{"formula": "MgSnSSe", "sg": "R3m", "case": "(11-20) surface, 5.9 Å film", "xc": "DFT (LDA)", "ionisation energy [eV]": 5.10}
{"formula": "Cu1 Pt1 Sn2", "sg": "P-3m1, No. 164", "case": "(10-10) surface plane, film thickness 14.2 Å", "xc": "DFT (PBE)", "near-Fermi-level density of states (DOS, window half-width ≈ 0.2 eV) [states/eV per atom]": 0.408}
{"formula": "CoNi2Si6", "sg": "Immm", "case": "Zn substituting for Si (next to 2 Co and 2 Ni), 1 in 24", "xc": "MACE-MPA-0 (machine-learned potential)", "energy of substitution [eV]": 0.39}
{"formula": "N3 Sc2 Y1", "case": "film with its surfaces parallel to the (110) planes, ~9 Å slab cut parallel to {100} of the cubic parent structure, with In occupying the outermost Y sites", "xc": "DFT (PBE)", "ionisation energy [eV]": 4.19}
{"formula": "Bi2 Ca1 Mn1", "sg": "P4/nmm, No. 129", "case": "(100) surface plane, film thickness 9.1 Å", "xc": "DFT (LDA)", "remark": "not the ground state", "work function Φ [eV]": 3.99}
{"formula": "In1 La1", "sg": "I4/mmm, No. 139", "xc": "DFT (PBEsol)", "density ρ [g/cm^3]": 7.280, "average nearest-neighbor distance [Å]": 3.270, "length of lattice vector a [Å]": 7.186, "lattice parameter c [Å]": 8.966, "avg. distance from La to its 12 NNs [Å]": 3.476}
{"formula": "Nb1 O10 Ta3", "sg": "Pm, No. 6", "xc": "DFT (r2SCAN)", "remark": "doubtful", "length of lattice vector a [Å]": 5.599}
{"formula": "Al2 Co1 Rh1", "sg": "P4/mmm, No. 123", "xc": "PET-OMat-S (machine-learned potential)", "E_f [eV/atom]": -0.83}
{"formula": "Fe3 Mn1", "sg": "Cmmm, No. 65", "case": "(010) surface plane, film thickness 7.9 Å", "xc": "DFT (PBEsol)", "remark": "doubtful", "γ_surf [J m⁻²]": 2.80}
{"formula": "Mg1 Se2 Zn1", "sg": "P3m1, No. 156", "xc": "DFT (PBEsol)", "length of lattice vector a [Å]": 4.086, "lattice parameter c [Å]": 6.710}
{"formula": "magnesium silver antimonide (MgAgSb)", "sg": "I-4m2, No. 119", "case": "neutral hydrogen interstitial, in-plane strain: +1.2% biaxial, plane: (001), cell size: 24 atoms, μi = μi(pure element)", "xc": "DFT (LDA)", "remark": "doubtful: it includes the strain energy of another functional's geometry", "E_f [eV]": 0.88}
{"formula": "Al1 Ga1 N2", "sg": "P3m1, No. 156", "case": "neutral gallium-on-aluminum antisite defect (site 1 of 2), pure-element reservoirs, 32-atom supercell", "xc": "PW91", "remark": "doubtful: it includes the strain energy of another functional's geometry", "E_f [eV]": 2.12}
{"formula": "ZrCrRu2", "sg": "P4/mmm", "xc": "DFT (PBE)", "volume [Å3/atom]": 15.6}
{"formula": "Cd1 Mg2 O2 Te2 Zn1", "sg": "Pm, No. 6", "xc": "DFT (r2SCAN)", "volume [Å3/atom]": 19.9}
{"formula": "Al2AsBi", "sg": "R3m", "case": "(11-20) surface, 8.5 Å film", "xc": "PET-MAD-S 1.6 (machine-learned potential)", "γ_surf [J m⁻²]": 0.51}
{"formula": "B1 Ge1 Li1 O4", "sg": "I-4, No. 82", "case": "(100) surface plane, film thickness 4.5 Å", "xc": "DFT (r2SCAN)", "γ_surf [J m⁻²]": 1.54}
{"formula": "CsCl-type AlIr", "case": "neutral iridium-on-aluminum antisite defect, supercell size: 32 atoms", "xc": "DFT (PBE)", "near-Fermi-level density of states (DOS, window half-width ≈ 0.4 eV) [states/eV per atom]": 0.382}
{"formula": "Nb4WCN4", "sg": "P3m1", "case": "S substituting for N (site 2 of 4), 1 in 16", "xc": "DFT (PBEsol)", "length of lattice vector a [Å]": 2.955, "lattice parameter c [Å]": 14.36, "average bond length at the dopant site (6 nearest neighbors) [Å]": 2.326, "ΔV_atom/V_atom [%]": 2.161}
{"formula": "InP3", "sg": "R-3m", "xc": "PBE+D3(BJ)", "near-Fermi-level density of states (DOS, window half-width ≈ 0.4 eV) [states/eV per atom]": 0.137}
{"formula": "α-copper metavanadate", "case": "(100) surface plane, film thickness 6.7 Å", "xc": "r²SCAN+D3(BJ)", "remark": "doubtful: it includes the strain energy of another functional's geometry", "γ_surf [J m⁻²]": 0.75}
{"formula": "Se2 Sn3 Te1", "sg": "P-3m1, No. 164", "case": "bismuth replacing tellurium, sublattice concentration 1/4", "xc": "DFT (LDA)", "energy of substitution [eV]": 0.90}
{"formula": "C1 Hf1 N2 Zr2", "sg": "P3m1, No. 156", "xc": "vdW-DF-C09", "near-Fermi-level density of states (DOS, window half-width ≈ 0.4 eV) [states/eV per atom]": 0.278}
{"formula": "La2IrAgSb2", "sg": "R3m", "case": "(11-20) surface, 7.1 Å film", "xc": "DFT (PBE)", "average nearest-neighbor distance [Å]": 2.754, "film thickness t from the outermost nuclear positions [Å]": 6.162, "shortest interatomic distance [Å]": 2.552}
{"formula": "Lu1 N2 Y1", "sg": "P4/mmm, No. 123", "case": "(110) surface plane, film thickness 7.1 Å", "xc": "DFT (LDA)", "γ_surf [J m⁻²]": 1.33}
{"formula": "sodium bismuth fluoride (NaBiF4)", "sg": "R-3m, No. 166", "case": "(11-20) surface plane, film thickness 6.0 Å", "xc": "DFT (PBE)", "ionisation energy [eV]": 6.20}
{"formula": "WGeSi", "sg": "I4mm", "case": "(110) surface, 9.2 Å film", "xc": "DFT (PBE)", "work function Φ [eV]": 4.34}
{"formula": "O2 Rb1 Sc1", "sg": "P63/mmc, No. 194", "case": "calcium replacing scandium, 12.5% Ca-doped, under -4.5% (0001) epitaxial strain", "xc": "DFT (PBE)", "remark": "doubtful", "net spin magnetic moment per cell [μ_B]": 0.003, "largest on-site spin moment [μ_B]": 0.000}
{"formula": "Sn2Ge3Si3", "sg": "Pm", "case": "neutral Ge vacancy (next to 2 Ge and 2 Si), 32-atom cell", "xc": "WC", "calculated energy gap between occupied and unoccupied states [eV]": 0.000}
{"formula": "Mo1 S4 Ta1", "sg": "P-6m2, No. 187", "case": "rhenium replacing tantalum, sublattice concentration 1/4", "xc": "DFT (r2SCAN)", "near-Fermi-level density of states (DOS, window half-width ≈ 0.4 eV) [states/eV per atom]": 0.143}
{"formula": "As2 I2 Mo1 Ta1", "sg": "Cm, No. 8", "case": "two-dimensional structure, number of layers: 2", "xc": "rev-vdW-DF2", "remark": "doubtful", "work function Φ [eV]": 2.96}
{"formula": "orthorhombic germanium selenide", "xc": "DFT (LDA)", "calculated largest energy gap near the Fermi level [eV]": 0.570, "calculated energy gap between occupied and unoccupied states [eV]": 0.570, "lab value": "band gap 1.2 eV (optical)"}
{"formula": "yttrium monochloride (YCl)", "sg": "R-3m, No. 166", "case": "two-dimensional structure, number of layers: 2", "xc": "DFT (LDA)", "work function Φ [eV]": 5.03}